A neutral vacancy on the Sn sublattice (VSn) in TiSnS4 [I-4, #82] (30-atom simulation cell) was studied in HSE06, where its theoretical widest gap near the Fermi level equals 1.619 eV and its theoretical gap between filled and empty levels equals 1.619 eV.
The (11-20) surface of TaNbN2 [P-6m2] (8.9 Å film) was studied in PBEsol, where its surface energy equals 2.9 J/m².
A (1 0 0)-oriented surface of Pb6S3Se2Te [C2/m, #12] (19.2 Å thick film) was studied in PBEsol, where its surface energy equals 0.4 J/m².
Within PBE, a (0001)-oriented surface of alpha-quartz silica (7.3 Å thick film) is found to have a theoretical smallest direct gap of 3.872 eV. As measured, bulk SiO2 (P42/mnm) has an optical gap of 8.75 eV (single crystal, 290 K, optical absorption threshold).
Be2Zn3Se2Te3 [Cm, #8] was studied in GLLB-SC, where its hole mass (harmonic mean over directions) equals 0.307 m_e.
Within PBE, a (1 0 0)-oriented surface of W2MoSi6 [Fmmm, #69] (6.8 Å thick film) is found to have a work function of 4.3 eV.
A neutral vacancy on the S sublattice (VS) (site 3 of 5) in a sheet of W2MoS5Se (27-atom simulation cell) was studied in revPBE (remark: doubtful), where its ionization potential equals 5.5 eV.
Within PBEsol, Pt2GeSi [P21/m] is found to have a volume of 16 Å³ per atom.
Within HSE06, a (11-20)-oriented surface of Al2NP [P3m1, #156] (5.2 Å thick film) is found to have an ionization potential of 5.9 eV.
ordered Sn0.5Ge0.5 [C2/m, #12] was studied in PW91, where its density of states within about 0.2 eV of the Fermi level equals 0.458 states/eV per atom.
Neutral Ga on the P site (GaP) (next to 1 Al and 3 Ga) in InGaAlP3 [P3m1, #156] (24-atom simulation cell) was studied in PBE, where its mean outward shift of the defect site's first shell of neighbours equals 0.095 Å and its largest shift of a host atom equals 0.145 Å.
Within PBE, the (010) surface of FeB4 [Pnnm] (5.3 Å film) (remark: doubtful) is found to have a density of states within about 0.2 eV of the Fermi level of 0.473 states/eV per atom.
MgZnSn2O6 [R3, #146] was studied in HSE06@PBE, where its theoretical widest gap near the Fermi level equals 3.493 eV and its theoretical gap between filled and empty levels equals 3.493 eV.
The (001) surface of Cu2Sb-type MnAlGe [P4/nmm] (17.5 Å film) was studied in PBEsol, where its density of states within about 0.2 eV of the Fermi level equals 0.514 states/eV per atom and its largest spin moment on one atom equals 1.992 μB.
Within LDA, Ga5N2P2As [R3m, #160] is found to have a lattice constant a of 3.576 Å, a lattice constant c of 44.54 Å, a density of 5.186 g/cm³, a mean distance to the nearest neighbour of 2.113 Å and a shortest distance between two atoms of 1.927 Å.
Within LDA, a nanosheet of tetragonal tin monoxide (4-layer) is found to have an ionization potential of 4.4 eV. Experimentally, SnO (P4/nmm) has an ionisation energy of 4.65 eV (film, p-type, measured in air, photoelectron spectroscopy in air).
Within HSE06, TiSnSi2O8 [P3, #143] (remark: doubtful: it includes the strain energy of another functional's geometry) is found to have an energy of mixing from TiSiO4 and SnSiO4 in the P321 structure of 0.294 meV/atom.
Within r²SCAN+D3(BJ), a nanosheet of copper(I) sulfate [Fddd, #70] (1 layer thick) is found to have a hole mass (harmonic mean over directions) of 2.134 m_e.
A (0 1 0)-oriented surface of NbWO4 [Cmmm, #65] (14.1 Å thick film) was studied in PBEsol, where its density of states within about 0.2 eV of the Fermi level equals 0.489 states/eV per atom.
Within PBE0@PBE, neutral O at an interstitial site (O_i) in germanium disulfide [P4_2/nmc, #137] (24-atom simulation cell) is found to have a theoretical widest gap near the Fermi level of 2.718 eV and a theoretical gap between filled and empty levels of 2.718 eV. When undoped GeS2 (amorphous) is measured, the optical gap is 3.07 eV (298 K, Tauc gap).
Within PBEsol, B1 cadmium oxide is found to have a longitudinal speed of sound in a polycrystal of 5.051 km/s, a transverse speed of sound in a polycrystal of 2.427 km/s and an elastic Debye temperature of 346.4 K. When CdO (Fm-3m) is measured, the Debye temperature is 255 K (NaCl structure, diffraction, divalent-ion scattering factors, X-ray Debye-Waller factors).
A (11-20)-oriented surface of GaBP2 [P3m1, #156] (7.0 Å thick film) was studied in optB88-vdW (remark: doubtful: it includes the strain energy of another functional's geometry), where its surface energy equals 0.7 J/m².
4H-lead(II) iodide [P6_3mc, #186] was studied in PET-MAD-S 1.6+D3(BJ) (machine-learned potential), where its volume equals 43 Å³ per atom. In the lab, it shows a volume of 41.84 Å³/atom (diffraction).
A (1 0 0)-oriented surface of Ge2Si [Pmn2_1, #31] (H-passivated thin film, t = 5.9 Å) was studied in LDA, where its ionization potential equals 4.8 eV.
SrHfSb2 [R-3m, #166] was studied in r²SCAN, where its lattice constant a equals 4.290 Å and its lattice constant c equals 22.66 Å.
A (1 0 0)-oriented surface of YSc2InN4 [I-4m2, #119] (4.6 Å thick film) was studied in PW91 (remark: doubtful: it includes the strain energy of another functional's geometry), where its surface energy equals 0.9 J/m².
A Sr dopant on an Y site (SrY) in lanthanum yttrium oxide [R32, #155] (substituted fraction x = 1/6) was studied in PBEsol, where its substitution energy equals 4.0 eV.
Within PBE, a Cd dopant on an Al site (CdAl) in ordered Sc0.6Al0.4N [R-3m, #166] (substituted fraction x = 1/8) is found to have a theoretical widest gap near the Fermi level of 0.450 eV and a theoretical gap between filled and empty levels of 0.000 eV.
CsKAgSbCl6 [F-43m, #216] was studied in r²SCAN (remark: doubtful: the cell and its end members may not have kept one structure), where its energy of mixing from Cs2AgSbCl6 and K2AgSbCl6 in the Fm-3m structure equals 0.828 meV/atom.
AlIn3BP5 [Cm, #8] was studied in r²SCAN, where its density equals 4.184 g/cm³, its mean distance to the nearest neighbour equals 2.274 Å, its lattice constant a equals 12.98 Å, its lattice constant b equals 3.886 Å, its lattice constant c equals 9.637 Å and its β of the conventional cell equals 118.8 °.
Within PBEsol, a neutral vacancy on the P sublattice (VP) in ordered Al0.75Ga0.25P [P-43m, #215] (32-atom simulation cell) is found to have a mean outward shift of the defect site's first shell of neighbours of -0.208 Å and a largest shift of a host atom of 0.234 Å.
Within PBE, a (0 1 0)-oriented surface of ordered Ga0.5Al0.5Sb [Cm, #8] (8.4 Å thick film) is found to have a theoretical band gap of 0.0 eV.